Simulation summary

Crystal	Symmetry	Functional	Formation energy [eV per atom]	experiment
AlNi3Hf2	P6_3/mmc	r2SCAN	-0.54	-
Ba3AgGa2	Cmmm	r2SCAN	-0.32	-
AlGaHgS4	I-4	r2SCAN	-0.83	-
Cu3PdRh	Cm	r2SCAN	-0.01	-
Mg2Al4Si5O18	P1	r2SCAN	-3.12	Mg2Al4Si5O18 (cordierite, Cccm): formation enthalpy = -9161.5 kJ/mol (298.15 K)
CaMnO3 (calcium manganate)	I4/mmm	r2SCAN+U	-2.52	CaMnO3 (Pnma): formation enthalpy = -1238 kJ/mol (powder)
Rb2CdPu3O12	P1	r2SCAN	-2.30	-
La6SbAs3Se2	C2/m	r2SCAN+rVV10	-1.97	-